[MACE-MPA-0 (machine-learned potential)] Ge2TeS (space group P4/mmm): highest Gamma-point phonon wavenumber of the calculated cell = 137.4 1/cm
[PBEsol] Hg4 S3 Te3 Zn2 (space group No. 6): cell volume per atom = 27.5 Å³ per atom
[LDA] FeCoNi (space group Imm2), (010) surface, 7.0 Å film: workfunction = 5.06 eV
[PBEsol] S6 Se1 Sn4 Te1 (space group No. 160): bulk modulus = 39 GPa
[WC] hcp Ag (space group P63/mmc): DOS within ~0.2 eV of EF = 0.295 states/eV per atom
[PBE] Li2 Nb1 O6 Ta1 (space group No. 107) (remark: doubtful): direction-averaged hole mass mh (harmonic mean) = 1.669 m_e
[PBEsol] C2 Zr3 (space group No. 167), neutral missing carbon atom (v_C), in the carbon-rich limit, using a cell of 30 atoms: energy of formation = 1.66 eV
[LDA] N6 Sc5 Y1 (space group No. 164), neutral missing scandium atom (v_Sc) (site 3 of 3), simulation box of 36 atoms (remark: doubtful): DOS within ~0.4 eV of EF = 0.285 states/eV per atom
[PBEsol] C1 Nb1 O1 V1(11-20) surface (space group No. 160), t_film = 7.6 Å: surface energy per unit area = 2.67 J/m^2
[LDA] B1 In1 N1 Sb1(11-20) surface (space group No. 160), t_film = 3.6 Å (remark: doubtful: it includes the strain energy of another functional's geometry): surface energy per unit area = 0.66 J/m^2
[BLYP] Ir1 Si2, (111)-oriented film, roughly 10 Å in thickness, outermost Si sites occupied by Al: DOS within ~0.2 eV of EF = 0.431 states/eV per atom
[PBEsol] cubic TaC, phosphorus-on-carbon substitution (P_C), 1 of 16 replaced: substitution energy E_sub = 1.82 eV
[HSE06@PBE] beta-TaNO(0 0 1) surface (space group No. 14), t_film = 7.7 Å: theoretical lowest direct bandgap = 3.309 eV; vs experimental value: bulk TaNO (P21/c): smallest direct gap = 2.67 eV (powder, optical)
[LDA] SnSiS2Se2 (space group Pm), neutral Se interstitial, 24-atom cell: theoretical widest band gap in the vicinity of the Fermi level = 0.351 eV, theoretical HOMO-LUMO gap = 0.351 eV
[PBEsol] Cl1 Cu2 N2 Sc1 (space group No. 187): bulk modulus = 136 GPa
[r2SCAN] Ge1 O2, (001)-oriented film, with a thickness of about 7 Å: valence band maximum below the vacuum level = 7.40 eV
[PBEsol] Al2 Ni1 Pt1(1 1 0) surface (space group No. 47), t_film = 10.6 Å: theoretical bandgap energy = 0.00 eV
[PBE] Ge4 Si1 Sn3 (space group No. 8), neutral oxygen interstitial (O_i), -0.5% biaxial strain in the (11-20) plane of the ordered structure, 32-atom supercell: theoretical HOMO-LUMO gap = 0.000 eV
[HSE06@PBE] Hf1 O2 (space group No. 18), nitrogen-on-oxygen substitution (N_O) (site 3 of 3), 12.5% N substitution: theoretical HOMO-LUMO gap = 2.634 eV, net magnetic moment of the simulation cell (spin only) = 1 μ_B, maximum site-projected spin moment = 0.273 μ_B
[HSE06@PBE] orthorhombic BaCl2(0 1 0) surface (space group No. 62), t_film = 7.1 Å: theoretical bandgap energy = 6.55 eV
[SevenNet-l3i5 (machine-learned potential)] S2 Sn1 (space group No. 227): Hill shear modulus = 20.19 GPa, E_Hill = 51.03 GPa, elastic constant C11 = 53.17 GPa, elastic constant C12 = 27.51 GPa, elastic constant C44 = 27.35 GPa, VRH Poisson's ratio = 0.264
[PBEsol] Ni1 Pd3 (space group No. 221): ΔH_mix from the Fm-3m end members Ni and Pd = 32.14 meV atom⁻¹, VRH Poisson's ratio = 0.347, longitudinal sound velocity vl (polycrystalline) = 5.090 km/s, vt (polycrystal) = 2.461 km/s, Debye characteristic temperature from elastic data = 344.7 K
[PET-OMat-S (machine-learned potential)] Al3 Ga2 P1 Sb4 (space group No. 160): formation energy = -0.19 eV/atom
[optB88-vdW] rhombohedral Sb2Se3, nanosheet, layer number N = 1 (remark: doubtful: it includes the strain energy of another functional's geometry): formation energy = -0.20 eV/atom